Computed values

1. SnSbBr (P3m1, trigonal): DFT-LDA E<sub>f</sub> -0.26 eV/atom
2. CdSnO<sub>2</sub> (P4mm, tetragonal): DFT-LDA (remark: doubtful: it includes the strain energy of another functional's geometry) E<sub>f</sub> -1.17 eV/atom
3. CaZrO<sub>3</sub> (I4/mcm, tetragonal): DFT (r2SCAN) (remark: doubtful: it includes the strain energy of another functional's geometry) E<sub>f</sub> -3.57 eV/atom [expt.: CaZrO3 (Pnma): formation enthalpy -1766.9 kJ/mol, or -3.6625 eV/atom (298 K)]
4. Hf<sub>2</sub>GeSiO<sub>8</sub> (I-4m2, tetragonal): DFT (PBEsol) E<sub>f</sub> -3.01 eV/atom
5. Ge<sub>7</sub>C (C2/m, monoclinic): PET-OMAD-S (machine-learned potential) E<sub>f</sub> 0.24 eV/atom
6. yellow-phase CsSnI<sub>3</sub>: PET-OMat-S (machine-learned potential) E<sub>f</sub> -1.09 eV/atom
7. Nb2O5 (Pbam): RPBE (remark: doubtful: it includes the strain energy of another functional's geometry) E<sub>f</sub> -2.53 eV/atom [expt.: Nb2O5 (phase not stated): formation enthalpy -463.2 kcal/mol (298 K)]
8. NiRh<sub>2</sub>Al<sub>5</sub> (Pmm2, orthorhombic): PET-OMat-S (machine-learned potential) E<sub>f</sub> -0.59 eV/atom
9. GaAlS3 (Imma): PET-OMat-S (machine-learned potential) E<sub>f</sub> -0.65 eV/atom
10. Zn<sub>2</sub>Cd<sub>2</sub>O<sub>3</sub>S (P4/mmm, tetragonal): DFT (PBEsol) E<sub>f</sub> -0.90 eV/atom
11. Sb<sub>2</sub>Se<sub>3</sub> (Pnnm, orthorhombic): LAK (remark: doubtful: it includes the strain energy of another functional's geometry) E<sub>f</sub> -0.10 eV/atom [expt.: Sb2Se3 (phase not stated): formation enthalpy -133 kJ/mol (298.15 K, derived from enthalpy of mixing at 935 K, liquid mixing calorimetry)]
12. Mn2FeSb (F-43m): MACE-MPA-0 (machine-learned potential) E<sub>f</sub> 0.08 eV/atom
13. LaYLu<sub>2</sub>O<sub>6</sub> (Pm, monoclinic): SevenNet-l3i5 (machine-learned potential) E<sub>f</sub> -3.51 eV/atom
14. A15 Nb<sub>3</sub>Sn (Pm-3n, cubic): PET-OMat-S (machine-learned potential) E<sub>f</sub> -0.18 eV/atom [expt.: NbSn0.3333 (alloy, Pm-3n): formation enthalpy -21.59 kJ/mol (298 K, Knudsen effusion mass spectrometry at high temperature)]
15. Cr<sub>2</sub>Br<sub>5</sub> (C2/c, monoclinic): DFT (r2SCAN) (remark: doubtful: it includes the strain energy of another functional's geometry) E<sub>f</sub> -1.02 eV/atom
16. InAl<sub>2</sub>Sb<sub>2</sub>As (P3m1, trigonal): SevenNet-l3i5 (machine-learned potential) E<sub>f</sub> -0.22 eV/atom
17. Ti<sub>2</sub>NbMoC<sub>4</sub> (P2/m, monoclinic): DFT (PBE) E<sub>f</sub> -0.64 eV/atom
18. Mn2FePt9 (P4/mmm): DFT (PBE) E<sub>f</sub> -0.32 eV/atom
19. MgAu<sub>3</sub> (Pm-3m, cubic): SCAN E<sub>f</sub> -0.48 eV/atom
20. NbCr4MoC6 (P-6m2): PET-OMat-S (machine-learned potential) E<sub>f</sub> -0.04 eV/atom
21. TaMoTe<sub>4</sub>, sheet: PET-OMat-S (machine-learned potential) E<sub>f</sub> -0.30 eV/atom
22. Ca2ZrSnO6 (Fm-3m): DFT (PBE) E<sub>f</sub> -2.63 eV/atom
23. LiMgAs (P4/nmm): DFT (PBEsol) E<sub>f</sub> -0.68 eV/atom
24. MnHI (P63/mmc): MS2 (remark: doubtful: it includes the strain energy of another functional's geometry) E<sub>f</sub> -0.14 eV/atom